Calculated properties

| crystal | space group | system | functional | remark | calculated band gap [eV] | experiment |
|---|---|---|---|---|---|---|
| CrV2MoN4 | No. 164 | - | PBEsol | - | 0.00 | - |
| CaTiIrGa | No. 216 | - | SCAN | - | 0.86 | - |
| IrCo5Ag2 | No. 38 | uniaxial strain ∥ [001]: -1% | PBEsol | - | 0.00 | - |
| CSi5 | No. 155 | -1% isotropic strain within the (0001) plane | PBEsol0 | - | 1.41 | - |
| WMo11 | No. 71 | strained +5.4% in shear between [001] and [010] | r2SCAN | - | 0.00 | - |
| EuAgAl3 | No. 107 | - | HSEsol | - | 0.00 | - |
| CdGa4P4S | No. 160 | +1.5% isotropic strain within the (10-10) plane | HSE06 | - | 2.14 | - |
| barium metaniobate | No. 51 | +0.8% isotropic strain within the (010) plane | TPSSh | - | 2.75 | unstrained BaNb2O6 (C2221): band gap 3.84 eV (powder, diffuse reflectance) |
| Pb3SnS2Se2 | No. 25 | - | HSE06 | - | 0.42 | - |
| C10H22Cl4Se2Sn | No. 15 | under 1 GPa pressure | LDA | - | 2.75 | - |
| MoSeTe | No. 156 | - | PBEsol+SOC | - | 0.00 | - |
| Pb4SnS3Se2 | No. 139 | under 1 GPa pressure | revTPSS | doubtful: the gap is so narrow that the bands may be crossed or inverted | 0.07 | - |
| YbCo2Ga2 | No. 139 | - | PBEsol | - | 0.00 | - |
| Pb3MgS4 | P4/mmm | +3% biaxial strain in the (001) plane, other dimensions held | SCAN0 | - | 1.86 | - |
| silicon monosulfide | No. 36 | uniaxial strain ∥ [100]: +2.25% | HSE06+D3(BJ) | doubtful: the cells may differ in a second way, such as a distortion that only some of them made, so their differences needn't come from the stated change | 0.63 | - |
| CdZnSSe | R3m | +1.12% shear strain between [1-100] and [0001] | vdW-DF-C09 | - | 0.82 | Cd0.5Zn0.5S0.5Se0.5 (wurtzite, P63mc): band gap 2.45 eV (film, 300 K, optical transmission) |